Calculated properties

r2SCAN+D3(BJ) run on ilmenite cadmium metastannate (11-20) surface (No. 148), slab thickness = 11.0 Å finished: IP = 7.05 eV
r²SCAN run on β-hafnium nitride iodide, freestanding sheet, thickness of 2 layers finished: IP = 5.24 eV
PBE run on zinc-blende GaP (F-43m), (110) surface, 17.3 Å film finished: IP = 5.28 eV; vs measured: ionisation energy 5.95 eV ((110) face)
PBEsol run on BSbO4 (100) surface (No. 82), slab thickness = 7.2 Å finished: IP = 6.53 eV
PBE run on Cd5SSe4 (11-20) surface (No. 160), slab thickness = 4.3 Å finished: IP = 5.81 eV
PBEsol run on rock salt silver chloride (001) surface (No. 225), slab thickness = 16.3 Å finished: IP = 5.36 eV; vs measured: AgCl (Fm-3m): ionisation energy 6 eV (photoemission threshold)
AM05 run on Cd4S3Te (11-20) surface (No. 166), slab thickness = 7.8 Å finished: IP = 4.98 eV
HSE06@PBE run on boron nitride (110) surface (No. 216), slab thickness = 9.0 Å finished: IP = 7.59 eV